DFT results

AM05 predicts that the δ-titanium(II) hydride (110) surface (4.6 Å film) has a calculated band gap of 0.0 eV. In the lab, bulk TiH2 (Fm-3m) shows a band gap of 0 eV (metallic, no gap). HSE06@PBE predicts that the GaAlN2 (100) surface (space group Pmn21) (7.9 Å film) has a calculated band gap of 3.4 eV. optB88-vdW gives a sheet of HfTaSe4 (space group C2/m) (4 layers) a calculated band gap of 0.0 eV. HSE06@PBE predicts that the (10-10) surface of Cs5RbCl6 (space group P-3m1) (12.6 Å film) has a calculated band gap of 4.5 eV.